DFT results

PBE gives RuNiAl₂ [No. 123] (+2.4% [001] uniaxial strain) a volume per atom of 13 Å³ per atom. PBEsol predicts that W3CrO12 [Cm] (at 5 GPa) has a volume per atom of 13 Å³ per atom. PET-MAD-S 1.6 (machine-learned potential) gives ordered PtGe₀.₅Si₀.₅ [No. 31] a volume per atom of 16 Å³ per atom. SevenNet-0+D3(BJ) (machine-learned potential) predicts that ordered CuIn₀.₅Ga₀.₅O₂ [No. 51] (+3% [001] uniaxial strain) has a volume per atom of 13 Å³ per atom. SevenNet-0 (machine-learned potential) predicts that Pb₂SrF₆ [No. 139] has a volume per atom of 19 Å³ per atom. RPBE predicts that Na₄GeCS₆ [No. 8] has a volume per atom of 26 Å³ per atom. LDA predicts that 4H-Si [No. 194] has a volume per atom of 20 Å³ per atom. As measured, Si (Fd-3m) has a volume of 20.02 Å³/atom (300 K, diffraction). rev-vdW-DF2 gives rock-salt HgS (initially in the B1 phase) a volume per atom of 21 Å³ per atom. Experimentally, HgS (F-43m) has a volume of 25.05 Å³/atom (diffraction). PET-OMat-S (machine-learned potential) predicts that HfVO₄ [No. 123] has a volume per atom of 10 Å³ per atom. PBE+D3 predicts that InSb has a volume per atom of 35 Å³ per atom. Experimentally, it has a volume of 34.12 Å³/atom (diffraction). PBE predicts that paraelectric LiNbO₃ (under biaxial strain of -0.5% in the (0001) plane) has a volume per atom of 11 Å³ per atom. Experiment gives unstrained LiNbO3 (R-3c) a volume of 10.29 Å³/atom (diffraction). LDA gives cubic pyrochlore Bi₂Ti₂O₇ a volume per atom of 12 Å³ per atom. MACE-MPA-0 (machine-learned potential) gives B1 AgCl (under biaxial strain of +0.8% in the (111) plane) a volume per atom of 22 Å³ per atom. In the lab, unstrained AgCl (Fm-3m) shows a volume of 21.33 Å³/atom (diffraction). SevenNet-l3i5+D3(BJ) (machine-learned potential) gives MgZn₅O₆ [No. 146] (2 GPa) a volume per atom of 12 Å³ per atom. PBE predicts that ScGa₂Al₃N₆ [No. 156] has a volume per atom of 12 Å³ per atom. rev-vdW-DF2 gives AlB3N4 [Pm] (-2% uniaxial strain along [100]) a volume per atom of 7 Å³ per atom. PBE predicts that NaCa₂V₃O₁₀ [No. 123] has a volume per atom of 12 Å³ per atom. PET-OMat-S (machine-learned potential) predicts that AgIr₃Ni₂ [No. 156] has a volume per atom of 14 Å³ per atom. revTPSS gives PbSnSeTe [P4/mmm] (-2% biaxial strain in the (001) plane) a volume per atom of 30 Å³ per atom. PBEsol predicts that MnFePt₃Ni₃ [No. 99] has a volume per atom of 13 Å³ per atom. PBEsol predicts that half-Heusler YNiBi has a volume per atom of 22 Å³ per atom. PBEsol gives HfCoNiSi₂ [No. 67] a volume per atom of 13 Å³ per atom. rev-vdW-DF2 predicts that HfTe₂ [No. 164] has a volume per atom of 31 Å³ per atom. r2SCAN gives ZnAl₂O₄ spinel a volume per atom of 9 Å³ per atom. When ZnAl2O4 (Fd-3m) is measured, the volume is 9.44 Å³/atom (diffraction). SevenNet-l3i5 (machine-learned potential) predicts that ordered NbNiGe₀.₅Si₁.₅ [No. 6] (remark: doubtful: it relaxed to a cell whose proportions differ from the given one's by over 8%) has a volume per atom of 15 Å³ per atom. PBEsol gives PbSbS₂Br [No. 12] a volume per atom of 28 Å³ per atom. MEAM (force field) predicts that MnFeNi₂ [No. 119] (+1.5% [100] uniaxial strain) (remark: not the ground state) has a volume per atom of 12 Å³ per atom. MACE-MPA-0 (machine-learned potential) predicts that Fe2P-type Ni₂P (-3.6% [0001] uniaxial strain) has a volume per atom of 11 Å³ per atom. Measurements on unstrained Ni2P (P-62m) find a volume of 11.17 Å³/atom (diffraction). PBE+D3(BJ) gives ordered Hf₀.₇₅Zr₀.₂₅Se₂ [No. 10] (under biaxial strain of -0.75% in the (100) plane) a volume per atom of 24 Å³ per atom. PBEsol predicts that ordered Mg₀.₂₅Cd₀.₂₅Zn₀.₅S [No. 156] (under biaxial strain of -0.75% in the (0001) plane) has a volume per atom of 21 Å³ per atom. r2SCAN predicts that PbSe₂O₅ [No. 14] (-1.5% [010] uniaxial strain) has a volume per atom of 16 Å³ per atom. When unstrained PbSe2O5 (P21/c) is measured, the volume is 15.58 Å³/atom (295 K, diffraction). PBE gives HfWO₄ [No. 7] (under biaxial strain of -1.6% in the (010) plane) a volume per atom of 11 Å³ per atom.